Calculated properties

PBE run on Al5Co3Ru2 in P-6m2 finished: calculated band gap = 0.00 eV
PBE run on chalcopyrite AlLiTe2 finished: volume = 30.7 Å³/atom
GLLB-SC run on TiZrPb2O6 in P4mm, (100) in-plane biaxial strain of -1% (remark: doubtful) finished: mean electron mass = 0.45 m_e
GLLB-SC run on SnSi4 in Cm, -0.5% biaxial strain in the (010) plane finished: hole mass (harmonic mean over directions) = 0.206 m_e
PBE+U run on Ga2Ni2In2O9 in Pbam finished: largest spin moment on one atom = 1.510 μB
r2SCAN run on Nb5S4 in I4/m finished: volume = 17.3 Å³/atom
PBEsol run on Hf2CaBaO6 in P4/mmm (remark: doubtful) finished: hole mass (harmonic mean over directions) = 1.204 m_e
PBE run on Ge3Hf3N8 in P-6, -3% biaxial strain in the (0001) plane, other dimensions held finished: calculated band gap = 1.46 eV
PBE run on RuNbO4 in Cmmm, +2% biaxial strain in the (001) plane finished: net moment = 0.16 μB/atom
r2SCAN run on Th2N2BrCl in P21/m, -1.5% biaxial strain in the (001) plane finished: mean electron mass = 0.67 m_e
LDA run on α-SnO in P4/nmm finished: volume = 16.6 Å³/atom; vs experiment: volume = 17.46 Å³/atom (diffraction)
PBEsol run on Si3GeN4SeO in P1, ordering with P1 symmetry, 54% of pairs unlike finished: energy relative to the P1 order with 46% unlike pairs = 64.18 meV/atom
PET-OMAD-S (machine-learned potential) run on AlGa3N4 in P3m1, -1.5% uniaxial strain along [11-20] finished: energy relative to the unstrained cell = 2.239 meV/atom, uniaxial stress, positive in tension = -4.266 GPa
PBEsol run on VTaSc2O8 in I-4 finished: volume = 10.5 Å³/atom
SevenNet-l3i5 (machine-learned potential) run on ZrNb3Ti2N6 in P3m1 finished: bulk modulus = 273 GPa
PBEsol run on TiSrO3 in P4mm finished: lowest optical phonon at the zone centre (negative if imaginary) = -35.27 cm⁻¹, mean electronic relative permittivity = 6.268, long-wavelength refractive index (mean over directions) = 2.504; vs experiment: TiSrO3 (Pm-3m): electronic permittivity = 6.1 (from refractive index squared), refractive index = 2.49 (average index, visible)
HSE06@PBE run on Ge3N4 in I-43d finished: calculated smallest direct gap = 3.009 eV
LAK run on MgTe in P63mc finished: hole mass (harmonic mean over directions) = 0.528 m_e
PBE+U run on Ta2HfCoO8 in P2 finished: net moment = 0.25 μB/atom
PET-OMat-S (machine-learned potential) run on VWN2 in C2/c finished: energy of formation = -0.70 eV/atom
LAK run on KAuBr2 in P-3m1 finished: mean electron mass = 0.33 m_e
r2SCAN run on InAlAsSb in P-4m2 finished: volume = 28.8 Å³/atom
PBE+D3(BJ) run on rock-salt AgCl in Fm-3m, (111) in-plane biaxial strain of +2.4% finished: lowest optical phonon at the zone centre (negative if imaginary) = 101.2 cm⁻¹
PBEsol run on Sn2ZnMg3O8 in R-3m, uniaxial strain ε = -0.8% along [0001] finished: energy relative to the unstrained cell = 0.581 meV/atom, uniaxial stress, positive in tension = -1.802 GPa